Calculated properties

Calculations on HfFe5S6 (P-31m) with optPBE-vdW (remark: not the ground state) yield a density of states N(E) averaged over approximately EF ± 0.4 eV of 0.893 states/eV per atom, a spin polarization near the Fermi level of -30.29 % and a maximum spin magnetic moment on a single atom of 2.722 μ_B. With r²SCAN+SOC, we obtain for CaLaRh2 (P4/mmm) (remark: doubtful) a density of states N(E) averaged over approximately EF ± 0.2 eV of 0.504 states/eV per atom and a mean carrier speed at the Fermi energy of 4.622 10⁵ m/s. With r²SCAN, we obtain for scheelite-type BaMoO4 (I41/a) (+2.4% uniaxial strain along [100]) a total energy per atom referenced to zero strain of 1.546 meV per atom and a stress along the uniaxial loading direction (positive for tension) of 1.257 GPa. With HSE06, we obtain for Sc3RhIn3Si2 (P-62m) (remark: doubtful) a density of states N(E) averaged over approximately EF ± 0.2 eV of 0.236 states/eV per atom. With PET-OMAD-S (machine-learned potential), we obtain for AgCuAl2Te4 (I-4) (biaxially strained by +1% in the (100) plane) an average volume per atom of 28.7 Å^3/atom. With rSCAN, we obtain for TiAuAg2 (I4/mmm) (lattice parameters set to ScAuAg2 values) a density of states N(E) averaged over approximately EF ± 0.2 eV of 0.791 states/eV per atom, a mean carrier speed at the Fermi energy of 3.254 10⁵ m/s, a spin polarization near the Fermi level of 50.89 % and a maximum spin magnetic moment on a single atom of 1.050 μ_B. With r²SCAN, we obtain for ZnCd5Te6 (R3) a formation energy from the elements of -0.56 eV/atom. Calculations on FeSeS (Pmn21) (sheared by +1.5% between the [010] and [001] axes) with PET-OMat-S (machine-learned potential) yield a directionally averaged lattice thermal conductivity κL at 300 K of 23.67 W m⁻¹ K⁻¹ and an isotopically pure lattice thermal conductivity κ_pure at 300 K, averaged over x, y and z of 26.23 W m⁻¹ K⁻¹. Calculations on Nb2CrMn (Fm-3m) ([001] axis strained uniaxially by -1%) with HSE06 yield a lowest ω_opt(Γ) (< 0 if imaginary) of 238.0 cm-1. With PBEsol, we obtain for ordered Cs0.2Rb0.4K0.4H (C2/m) (remark: doubtful) a hole conductivity effective mass (directional harmonic mean) of 0.828 mₑ. With r²SCAN+D3(BJ)-ATM, we obtain for TaZr2 (P6/mmm) an average volume per atom of 20.6 Å^3/atom. With PET-OMAD-S (machine-learned potential), we obtain for chalcopyrite AgGaS2 a compression modulus of 68 GPa. In experiments on it, the bulk modulus is 72.2 GPa (average of published measurements).